Computed values

Q: What does DFT-HSE06 give for a (100) slab of Ni2AuCu [I-4m2, no. 119] (7.3 Å film)?
A: The magnetic moment is 0.48 μB/atom.

Task: estimate the LDA+U result for Sr2CrReO6 [Fm-3m, no. 225] (remark: doubtful).
Answer: magnetic moment 0.10 μB/atom
Experimentally, Sr2CrReO6 (Fm-3m) has a saturation moment per atom of 0.129 μB (film, magnetometry).

Q: What does WC give for Co3Al4 [R3m, no. 160]?
A: The magnetic moment is 0.43 μB/atom.

Task: estimate the DFT-PBEsol result for a (101) slab of NdCo2As2 [I4/mmm, no. 139] (7.4 Å film).
Answer: magnetic moment 0.72 μB/atom

Q: What does DFT-r2SCAN give for a (0001) slab of TiPt2Al4 [R-3m, no. 166] (13.8 Å film)?
A: The magnetic moment is 0.13 μB/atom.

Q: What does rMS-RPBEl give for a nanosheet of OsO2Cl2 [I4/mmm, no. 139] (1 layer) (remark: doubtful)?
A: The magnetic moment is 0.01 μB/atom.

Task: estimate the DFT-HSE06 result for a (001) film of CrAl2 (about 12 Å thick, with Ga for the outermost Al).
Answer: magnetic moment 1.15 μB/atom

Q: What does DFT-HSE06 give for a (110) slab of Hf5MnFe4 [P4/mmm, no. 123] (8.8 Å film)?
A: The magnetic moment is 0.68 μB/atom.

Task: estimate the DFT-r2SCAN result for a thin film exposing the (110) face of RuCo2Al (about 8 Å thick, with Pt for the outermost Al).
Answer: magnetic moment 1.32 μB/atom

Task: estimate the DFT-r2SCAN result for the (100) surface of LaCoNiAs2 [I-4m2] (6.1 Å film).
Answer: magnetic moment 0.27 μB/atom

Q: What does HLE17 give for the (110) surface of MnRhPtAl [F-43m] (6.4 Å film)?
A: The magnetic moment is 1.20 μB/atom.

Task: estimate the DFT-PBEsol result for Co2FeGe [Pm-3m, no. 221].
Answer: magnetic moment 1.30 μB/atom
Experiment gives Co2FeGe (Fm-3m) a net moment of 1.44 μB/atom.

Q: What does DFT-HSE06 give for NiSbO4 [I4_1md, no. 109]?
A: The magnetic moment is 0.17 μB/atom.

Q: What does DFT-HSE06 give for a (100) slab of MnFe2Ni3 [P4/nmm, no. 129] (5.2 Å film)?
A: The magnetic moment is 2.09 μB/atom.

Q: What does DFT-r2SCAN give for CrCo3 [I4/mmm]?
A: The magnetic moment is 1.21 μB/atom.

Task: estimate the DFT-PBEsol result for RbMnP [P4/nmm, no. 129].
Answer: magnetic moment 0.56 μB/atom